Computed values

Ag2AsS4Tm (P2) by a switching path (energies and Berry phases in r²SCAN+rVV10) => intrinsic coercive electric field Ec 12.3 MV/cm
Al3Re2Si (P4mm) by r2SCAN => formation energy -0.4 eV per atom
Y2C (diyttrium carbide) (Fd-3m) by r²SCAN+rVV10 => ρ_calc 4.61 g/cm³, energy relative to competing phases 17 meV atom⁻¹, E_coh per atom 5.88 eV per atom, D(EF) 0.62 per eV per atom
Li4AgH3 (R-3m) by optB86b-vdW => magnetic moment per atom 0.0 μ_B/atom
Ca2Ge3Pd (P6/mmm) by r²SCAN, for the best-conducting or the mean polarisation => energy ħω_pl of the lowest plasma resonance (highest-conductivity or mean polarisation) 1.34 eV
C3PTh4 (Pm-3m) by isotropic Eliashberg theory in PBEsol => Tc (isotropic Migdal–Eliashberg) 4.7 K
BLaO5Ti (P2_1/c), no spin by r2SCAN => cell volume per atom 12 Å³/atom
O3-lithium chromium oxide by HSE06 => highest magnetic moment on any atom 2.43 μ_B, saturation magnetisation μ_0M_s 0.00 T, ferromagnetic stabilization energy relative to the lowest competing magnetic order -49 meV per magnetic atom [experiment: ordered moment = 2.68 μB (for Cr, neutron diffraction)]